Simulation summary

HfPtSe₃Te (space group P3m1), (0001) in-plane biaxial strain of -0.75%; LDA (VWN); electronic density of states near the Fermi level (within about 0.2 eV): 0.161 states/eV per atom
Ti₆Cd₂Cu (space group Fmmm), under uniaxial strain of +2.25% in the [010] direction; DFT (PBEsol); electronic density of states near the Fermi level (within about 0.2 eV): 0.858 states/eV per atom; E(ε) − E(0): 0.901 meV per atom; uniaxial stress σ (positive in tension): 0.770 GPa
BaSrGa2Sn2 (space group P4mm), on the lattice of BaSrGa2Al2; HISS; electronic density of states near the Fermi level (within about 0.2 eV): 0.562 states/eV per atom
FeC₂N₂S₂ (space group C2/m), under uniaxial strain of +1.5% in the [100] direction; rVV10 (remark: not the ground state); electronic density of states near the Fermi level (within about 0.2 eV): 0.394 states/eV per atom; spin polarisation near the Fermi level: -94.00 %; largest single-site spin moment (m_max): 3.247 μ_B; E(ε) − E(0): 1.233 meV per atom; uniaxial stress σ (positive in tension): 1.607 GPa; vs experiment: unstrained FeC2N2S2 (C2/m): ordered moment = 4.95 μB (for Fe, 10 K, neutron powder diffraction)
CeFeGe3 (space group I4mm), at 2.5 GPa; DFT (PBEsol) (remark: doubtful: the average over energy may be far from the value at the Fermi level itself, and can even change the other way); electronic density of states near the Fermi level (within about 0.2 eV): 1.018 states/eV per atom
Pt3InC (space group Pm-3m); DFT (PBEsol); electronic density of states near the Fermi level (within about 0.2 eV): 0.465 states/eV per atom
Hf2Mn3Fe (space group R-3m), +2% uniaxial strain along [0001]; PBEsol+SOC; electronic density of states near the Fermi level (within about 0.2 eV): 0.975 states/eV per atom; largest single-site spin moment (m_max): 1.464 μ_B; magnitude of the largest atomic orbital magnetic moment: 0.059 μ_B
TiTa2Si2 (space group P4/mbm); WC; electronic density of states near the Fermi level (within about 0.2 eV): 0.291 states/eV per atom